Computed values

SrCaAsI (space group #25), under biaxial strain of +0.5% in the (001) plane by DFT (PBEsol) -> mh* (harmonic average over directions) 0.837 m_0, strain energy per atom 0.081 meV atom⁻¹, average in-plane normal stress (+ tensile, − compressive) 0.069 GPa
BiTiO3 (space group #221), pressurized to 6 GPa by PET-MAD-S 1.6 (machine-learned potential) -> mean atomic volume 11.7 A^3/atom
ThSe2 (space group #62) by DFT (PBEsol) -> mean atomic volume 24.7 A^3/atom; vs experimental value: volume = 25.41 Å³/atom (diffraction)
Al2AgCuCl8 (space group #81) by HSEsol -> calculated band gap 4.26 eV
CaSmCoO4 (space group #36) by PBE+U -> formation energy per atom -2.78 eV atom⁻¹
WSSe (space group #164), [1-100] axis strained uniaxially by -1.2% by GFN1-xTB (tight binding) (remark: without LO-TO splitting) -> top zone-centre optical mode 428 cm^-1; vs experimental value: WSSe (P3m1): highest zone-centre phonon = 422 cm⁻¹ (film, 1 layer, 10 K, Raman)
HfTa2Si3C6 (space group P3m1) by r2SCAN+D3(BJ)+SOC -> electronic density of states near the Fermi level (within about 0.4 eV) 0.167 states/eV per atom
Li2InSn (space group Fm-3m) by PET-OMAD-S (machine-learned potential) -> frequency of the lowest Γ-point optical mode (negative values denote imaginary frequencies) 81.96 cm^-1
Ge4S2SeTe (space group #6), under biaxial strain of -1% in the (001) plane by rev-vdW-DF2 -> average in-plane normal stress (+ tensile, − compressive) -1.049 GPa
CuPt-ordered Ga2AsSb (space group R3m), +1.5% uniaxial strain along [0001] by DFT (r2SCAN) -> electronic density of states near the Fermi level (within about 0.2 eV) 0.011 states/eV per atom, strain energy per atom 1.960 meV atom⁻¹, uniaxial stress σ (positive in tension) 1.743 GPa
YInP2 (space group #123) by rVV10 -> elastic constant C13 39.73 GPa, elastic constant C33 132.9 GPa, elastic constant C44 24.38 GPa, VRH Poisson's ratio 0.282, longitudinal wave speed cL in a polycrystal 5.098 km/s, polycrystalline transverse sound velocity 2.809 km/s
Ga2Al2Sb3As (space group #6) by PET-OMat-S (machine-learned potential) -> bulk modulus B 49 GPa
K2TaNbO6 (space group #99) by DFT (LDA) -> mean atomic volume 12.6 A^3/atom
ZrTiS2Se2 (space group #156) by optB88-vdW (remark: doubtful: the gap is so narrow that the bands may be crossed or inverted) -> calculated smallest direct gap 0.247 eV
Rb4GaVF12 (space group P-3m1), -3% uniaxial strain along [0001] by r2SCAN+D3(BJ) -> strain energy per atom 1.099 meV atom⁻¹, uniaxial stress σ (positive in tension) -0.773 GPa
HfMoC (space group #62) by DFT (PBE) -> electronic density of states near the Fermi level (within about 0.4 eV) 0.541 states/eV per atom